Li15Si4 (I-43d): calculated and measured properties

Density
- calculated, DFT-r2SCAN: 1.2 g/cm³
- lab: 1.179 g/cm³

Lattice constant a
- calculated, DFT-PBEsol: 10.52 Å
- lab: 10.731 Å (295 K, synchrotron powder XRD at ambient pressure)
- lab: 10.685 Å
- lab: 10.687 Å (298 K, diffraction)
- lab: 10.632 Å (123 K, diffraction)

Bulk modulus
- calculated, DFT-r2SCAN: 30.3 GPa
- lab: 28.4 GPa (powder, 295 K, synchrotron XRD in a diamond anvil cell)

Volume
- calculated, DFT-r2SCAN: 15.77 Å³/atom
- lab: 15.81 Å³/atom (123 K, diffraction)
- lab: 16.06 Å³/atom (298 K, diffraction)

Formation energy
- calculated, DFT-r2SCAN: -0.25 eV/atom
- calculated, PET-OMAD-S (machine-learned potential): -0.244 eV/atom
- calculated, DFT-PBEsol: -0.236 eV/atom
- lab: -436 kJ/mol, or -0.238 eV per atom (formation enthalpy, by scanning calorimetry of its transformation)
- lab: -437 kJ/mol, or -0.2384 eV/atom (formation enthalpy, powder, 298 K)